Computed values

We ran DFT-LDA on Cd<sub>2</sub>ZnS<sub>2</sub>Te [P3m1, no. 156] (under uniaxial strain of -1.5% in the [1-100] direction) and found that its atomic volume is 24.4 Å^3/atom. In the lab, CuAlBr4 (P-42c) shows a volume of 29.04 Å³/atom (293 K, diffraction). When CuAlBr<sub>4</sub> [I-4, no. 82] is calculated with AM05, the atomic volume is 30.1 Å^3/atom. We ran DFT (PBEsol) on In<sub>2</sub>BNAs<sub>2</sub> [Imm2, no. 44] and found that its atomic volume is 18.8 Å^3/atom. We ran HSE06 hybrid DFT on LiVSe2 [R3m] and found that its electron effective mass m* is 0.66 mₑ.